With DFT (r2SCAN), we obtain for t-LaVO4 (+1% (100) biaxial strain) (remark: doubtful) a directionally averaged hole effective mass (harmonic mean) of 1.548 m_0. With DFT-LDA, we obtain for InGaN2 (#8) a calculated VBM–CBM gap of 0.41 eV. As measured, In0.5Ga0.5N (alloy, wurtzite, P63mc) has a band gap of 1.75 eV (film, 295 K, optical absorption). Calculations on Ba2S3 (I41md) (+1.5% uniaxial strain along [001]) with GLLB-SC yield a directionally averaged hole effective mass (harmonic mean) of 1.392 m_0. With DFT (PBEsol), we obtain for MgZnO2 (P3m1) an average volume per atom of 11.9 Å³ per atom.